MnNiCl4, sheet by revPBE => electron affinity χ 5.48 eV
B2 PdCu (Pm-3m), (110) surface, 10.5 Å film by DFT (PBEsol) => mean distance to the closest neighbouring atom 2.549 Å, slab thickness between the outermost nuclei 8.339 Å, shortest interatomic distance 2.538 Å
Ba₂NaAgCu₂O₄ (#2) by DFT (PBE) => Voigt–Reuss–Hill shear modulus 14.69 GPa, E_Hill 39.46 GPa, maximum phonon frequency at Γ (simulation cell) 581.0 cm⁻¹, Poisson's ratio (Voigt–Reuss–Hill average) 0.343, longitudinal wave velocity of the polycrystalline aggregate 3.424 km s⁻¹, polycrystalline transverse sound velocity 1.674 km s⁻¹
TiAl4 (C2/m), (100) surface, 10.8 Å film by DFT-LDA (remark: doubtful: it includes the strain energy of another functional's geometry) => surface energy per unit area 1.59 J/m2
MgCd₅S₃Se₃ (#156), neutral cadmium monovacancy (site 5 of 5), 36-atom host supercell by DFT (r2SCAN) (remark: doubtful: the moment doesn't fit the electron count, so bands are partly filled on this k-mesh) => net μ_spin per cell 1.523 μB, maximum spin magnetic moment on a single atom 0.234 μB
CsRbNa4B2O6 (Pmm2) by HSEsol (remark: doubtful: it includes the strain energy of another functional's geometry) => enthalpy of mixing ΔH_mix from the Pmmn end members CsNa₂BO₃ and RbNa₂BO₃ 1.458 meV per atom
CuPd₅P₂As₂ (#42) by DFT (PBE) => electronic DOS in a window of about ±0.4 eV centered on the Fermi energy 0.629 states/eV per atom, enthalpy of mixing ΔH_mix from the Pmm2 end members Cu₃PAs and Pd₃PAs 6.467 meV per atom
HfZrO4 (I-4m2), (100) surface, 6.0 Å film by HSE06@PBE => VBM depth below vacuum 7.70 eV
NaFeAs (#129), neutral iron monovacancy, 24-atom supercell, referenced to the pure elements by r2SCAN+rVV10 (remark: doubtful) => E_form -2.66 eV
RhPb₂ (#140), (101) facet, slab thickness = 4.5 Å by DFT (PBEsol) => theoretical VBM–CBM gap 0.00 eV [experimental value: bulk RhPb2 (C16, I4/mcm): band gap 0 eV (a metal, no gap)]
Ti (#229) by PET-OMat-S (machine-learned potential) => atomic volume 17.2 Å³ per atom [experimental value: volume 17.68 Å³/atom (298 K, diffraction)]
SiC (P3m1), P substituting for Si (site 4 of 5), 2.86% P by DFT (PBE) (remark: doubtful) => net μ_spin per cell 0.207 μB, maximum spin magnetic moment on a single atom 0.002 μB
Sr₂Ca₂SiGe (#31) by DFT (PBEsol) => a-axis length 4.900 Å, lattice parameter b 8.008 Å, unit-cell edge length c 9.045 Å, theoretical density 3.332 g/cc, mean distance to the closest neighbouring atom 3.094 Å, shortest interatomic distance 3.015 Å
Na₂SO₄-III, neutral sodium monovacancy (6-fold site), 28-atom supercell, referenced to the pure elements by DFT (r2SCAN) (remark: doubtful: it includes the strain energy of another functional's geometry) => E_form 5.41 eV
ZrO2 (Pca21), (100) surface, 10.5 Å film by HSE06@PBE => theoretical VBM–CBM gap 5.44 eV [experimental value: bulk ZrO2 (phase not stated): band gap 5.8 eV]
NiCu₂Al₃ (#10), neutral copper-on-nickel antisite defect, 24-atom supercell, referenced to the pure elements by DFT (PBE) => E_form 1.17 eV